Calculated properties

Within DSH, Er on the In site in monoclinic In2Ge2O7 (1 in 6) is found to have a calculated largest Eg near the Fermi energy of 5.588 eV, a calculated occupied-unoccupied gap of 5.588 eV, a total spin magnetic moment of the cell of 3 Bohr magnetons and a largest single-site spin moment (m_max) of 2.995 Bohr magnetons. Measurements on undoped In2Ge2O7 (C2/m) find a band gap of 4.43 eV.
Hg substituting for Ga in InGaSe3 [C2/m] (1 in 6) was studied in TPSSh, where its calculated largest Eg near the Fermi energy equals 0.791 eV and its calculated occupied-unoccupied gap equals 0.000 eV.
Br on the Cl site (next to 1 Mn) in Rb2MnCl4 [I4/mmm, no. 139] (1 in 16) was studied in RS-DDH, where its calculated largest Eg near the Fermi energy equals 6.497 eV, its calculated occupied-unoccupied gap equals 6.497 eV, its total spin magnetic moment of the cell equals 0.000 Bohr magnetons and its largest single-site spin moment (m_max) equals 4.609 Bohr magnetons.
Within r²SCAN, NaTlO2 [P63/mmc, no. 194] is found to have a calculated largest Eg near the Fermi energy of 0.991 eV and a calculated occupied-unoccupied gap of 0.991 eV.
Within M11, RbKAu2S2 [Amm2, no. 38] is found to have a calculated largest Eg near the Fermi energy of 7.472 eV and a calculated occupied-unoccupied gap of 7.472 eV.
Within HSE, CdGaNO [Pca21] is found to have a calculated largest Eg near the Fermi energy of 1.672 eV and a calculated occupied-unoccupied gap of 1.672 eV.
Within SCAN+rVV10, Te4O9 [R-3] is found to have a calculated largest Eg near the Fermi energy of 2.641 eV and a calculated occupied-unoccupied gap of 2.641 eV.
Sb on the Sc site in thortveitite (Sc2Si2O7) (25% Sb) was studied in M05, where its calculated largest Eg near the Fermi energy equals 5.260 eV and its calculated occupied-unoccupied gap equals 5.260 eV.
S on the Cl site (site 2 of 3) in La2H2Cl3I [P3m1, no. 156] (1 in 12) was studied in r2SCAN+D4, where its calculated largest Eg near the Fermi energy equals 3.306 eV and its calculated occupied-unoccupied gap equals 0.284 eV.
Within PBE0-1/3, a neutral Ar interstitial in CaMnF6 [P312] (24-atom cell) is found to have a calculated largest Eg near the Fermi energy of 7.009 eV, a calculated occupied-unoccupied gap of 7.009 eV, a total spin magnetic moment of the cell of 9 Bohr magnetons and a largest single-site spin moment (m_max) of 2.690 Bohr magnetons.
Within HSE, Cu on the Co site in tetragonal Ba2CoSi2O7 (1 in 4) (remark: doubtful: the cell isn't fully relaxed) is found to have a calculated largest Eg near the Fermi energy of 2.766 eV, a calculated occupied-unoccupied gap of 2.766 eV, a total spin magnetic moment of the cell of 10 Bohr magnetons and a largest single-site spin moment (m_max) of 2.638 Bohr magnetons.
Within HSE, neutral antisite Sr on the Cd sublattice in K2SrCd2O4 [C2/m, no. 12] (27-atom cell) is found to have a calculated largest Eg near the Fermi energy of 2.623 eV and a calculated occupied-unoccupied gap of 2.623 eV.
Within r2SCAN0, In2Al4P5As [P3m1, no. 156] is found to have a calculated largest Eg near the Fermi energy of 2.963 eV and a calculated occupied-unoccupied gap of 2.963 eV.
Within r2SCAN+rVV10, Pb on the In site in Ba2In2O5 [C2/m, no. 12] (1 in 8) (remark: doubtful) is found to have a calculated largest Eg near the Fermi energy of 0.914 eV. As measured, Ba2In2O5 (Ima2) has an optical gap of 2.94 eV (at an unstated temperature, by diffuse reflectance spectroscopy, on a polycrystal).
Lu substituting for Zr in monoclinic ZrO2 [P21/c] (25% Lu) was studied in r2SCAN+D3(BJ)-ATM, where its calculated largest Eg near the Fermi energy equals 3.932 eV and its calculated occupied-unoccupied gap equals 0.000 eV. In the lab, undoped ZrO2 (P21/c) shows a band gap of 5.5 eV.
Zn substituting for Hg in Ag2HgI4 [I-42m] (1 in 8) was studied in RS-DDH, where its calculated largest Eg near the Fermi energy equals 2.855 eV and its calculated occupied-unoccupied gap equals 2.855 eV. In experiments on Ag2HgI4 (I-4), the band gap is 2.45 eV (nanostructure, diffuse reflectance).
Tl substituting for In (next to 2 S) in Ba5In4S7Te4 [Imm2] (1 in 8) was studied in HSE, where its calculated largest Eg near the Fermi energy equals 1.798 eV and its calculated occupied-unoccupied gap equals 1.798 eV. In experiments on undoped Ba5In4S7Te4 (Imm2), the band gap is 2.13 eV (optical absorption edge).
Pt on the B site in w-BN [P63mc, no. 186] (1 in 24) was studied in HSE, where its calculated largest Eg near the Fermi energy equals 2.759 eV, its calculated occupied-unoccupied gap equals 1.212 eV, its total spin magnetic moment of the cell equals 1 Bohr magnetons and its largest single-site spin moment (m_max) equals 0.488 Bohr magnetons. Experimentally, undoped BN (phase not stated) has a band gap of 6.4 eV (300 K, indirect).
Ca2BiAsO6 [Cmc21, no. 36] was studied in DFT-LDA, where its calculated largest Eg near the Fermi energy equals 3.259 eV and its calculated occupied-unoccupied gap equals 3.259 eV.
Within HSE, Bi on the Sn site in ZnIn2SnO6 [R3, no. 146] (1 in 7) is found to have a calculated largest Eg near the Fermi energy of 1.481 eV, a calculated occupied-unoccupied gap of 0.516 eV and a largest single-site spin moment (m_max) of 0.163 Bohr magnetons.
CsMnBr3 [P63/mmc, no. 194] was studied in N12 (remark: not the ground state), where its calculated largest Eg near the Fermi energy equals 0.742 eV and its calculated occupied-unoccupied gap equals 0.742 eV.
Zn substituting for Al in K2H2AlOF5 [Cmcm] (1 in 4) was studied in r2SCAN+D3(BJ) (remark: doubtful: it relaxed to a cell whose proportions differ from the given one's by over 8%), where its calculated largest Eg near the Fermi energy equals 6.847 eV and its calculated occupied-unoccupied gap equals 0.179 eV.
Sb on the Si site (site 2 of 2) in LuSi2NbO8 [I-4, no. 82] (1 in 8) was studied in DSH, where its calculated largest Eg near the Fermi energy equals 3.969 eV, its calculated occupied-unoccupied gap equals 0.000 eV, its total spin magnetic moment of the cell equals 1 Bohr magnetons and its largest single-site spin moment (m_max) equals 0.158 Bohr magnetons.
Within HSE, a neutral Sc vacancy (site 1 of 2) in YScN2 [C2/m] (32-atom cell) (remark: doubtful: the moment doesn't fit the electron count, so bands are partly filled on this k-mesh) is found to have a calculated largest Eg near the Fermi energy of 0.814 eV, a calculated occupied-unoccupied gap of 0.000 eV, a total spin magnetic moment of the cell of 2 Bohr magnetons and a largest single-site spin moment (m_max) of 0.635 Bohr magnetons.